compound; symmetry; case; method; volume [Å³/atom]; observed
B2 TaRu; Pm-3m; -; rSCAN; 16; volume 16.19 Å³/atom (diffraction)
Cd4SSe3; Pmm2; at 2 gigapascals; rev-vdW-DF2; 22; -
TaRuIrCo; Pmmm; -1% biaxial strain in the (100) plane; GGA-PBEsol; 13; -
delafossite copper indium oxide; -; -; GGA-PBE; 14; volume 13.60 Å³/atom (diffraction)
Al4PAs3; Pmm2; biaxial ε∥ = +1%, (001) plane; GGA-PBEsol; 22; -
NbTiCSi; R3m; -; GGA-PBE; 14; -
Al8As7Sb; Pm; -2.4% uniaxial strain along [010]; r²SCAN; 23; -
SnSi2; I4/mmm; -; GGA-PBE; 20; -
NaScHf2O6; I-42m; -; SevenNet-l3i5 (machine-learned potential); 13; -
rock-salt lanthanum monotelluride; -; -; GGA-PBE; 34; volume 33.22 Å³/atom (diffraction)
InAlP2; P3m1; -; MACE-MPA-0 (machine-learned potential); 24; -
HgCdSSe; R3m; biaxial ε∥ = -1%, (0001) plane; PET-MAD-S 1.6 (machine-learned potential); 27; -
Tb6Ni2Ga; Immm; -; GGA-PBE; 25; -
zinc-blende HgSe; F-43m; -; r²SCAN; 30; volume 28.07 Å³/atom (diffraction)
PZT 50/50; I4/m; -; GGA-PBE; 13; -
Ta2ZrC3; C2/m; -; PET-MAD-S 1.6 (machine-learned potential); 12; -